DFT results

Calculations on Al2 Ga1 In1 N4 in P3m1, no. 156 (-1% biaxial strain in the (11-20) plane) with HSE06@PBE yield a theoretical smallest direct gap of 2.091 eV.

Calculations on As2 Ga2 Mg1 in R-3m, no. 166 with GGA-PBE yield an elastic constant C33 of 107.4 GPa and an elastic constant C44 of 25.50 GPa.

Calculations on 1T-HfSe2 in P-3m1 with optB88-vdW yield a lowest optical phonon at the zone centre (negative if imaginary) of 92.31 cm⁻¹.

Calculations on Sc2Ni2N3Cl3 in P-6m2 with r²SCAN (remark: doubtful: it includes the strain energy of another functional's geometry) yield an energy of formation of -0.81 eV per atom.

With GGA-PBEsol, we obtain for Br3 Cs1 Sr1 in Cm, no. 8 (on the lattice of CsSrI3) a mean distance to the nearest neighbour of 3.280 Å and a mean distance from the Br site to its 2 nearest neighbours of 3.192 Å.

Calculations on Al1 As2 Ga3 P2 in Cm, no. 8 with r2SCAN+D4 yield a volume of 21.3 Å³ per atom.

With r²SCAN, we obtain for BaSrIn2O5 in Cc a mean electron mass of 0.30 electron masses.

Calculations on Cu1 P1 Sr1 in P63/mmc, no. 194 with DFT-LDA yield an energy of formation of -0.89 eV per atom.

With r2SCAN+rVV10, we obtain for In1 O3 Y1 in R32, no. 155 (on the lattice of YScO3) a theoretical band gap of 3.39 eV. When unstrained In1 O3 Y1 (P63cm) is measured, the band gap is 3.8 eV (powder, diffuse reflectance edge).

With MACE-MPA-0 (machine-learned potential), we obtain for Cd1 Hg1 S2 in P-4m2, no. 115 (-1% uniaxial strain along [110]) (remark: without LO-TO splitting) a top optical phonon of 257 cm⁻¹.

Calculations on Cs1 Cu1 H2 O2 in C2, no. 5 with PBEsol+D3 yield a mean electron mass of 0.67 electron masses.

Calculations on Mo2 N3 Zr1 in P6322, no. 182 (+1.2% biaxial strain in the (11-20) plane) with r²SCAN yield a density of states within about 0.4 eV of the Fermi level of 0.392 states/eV per atom.

Calculations on Hf1 N3 Ti2 in I4/mmm, no. 139 with GGA-PBEsol yield a lattice constant a of 3.060 Å, a lattice constant c of 12.97 Å, a density of 8.648 g/cm³ and a mean distance to the nearest neighbour of 2.087 Å.

Calculations on CuAu-type LiBi with DFT-LDA yield a density of states within about 0.2 eV of the Fermi level of 0.312 states/eV per atom and a mean Fermi velocity of 13.46 10⁵ m/s.

Calculations on Nb6AsP5 in Imm2 (+2.4% uniaxial strain along [010]) with MACE-MPA-0 (machine-learned potential) yield a volume of 16.0 Å³ per atom.

With LAK, we obtain for C2 Mo3 N2 Nb1 in Pm, no. 6 (-1.6% biaxial strain in the (010) plane) a density of states within about 0.2 eV of the Fermi level of 0.278 states/eV per atom.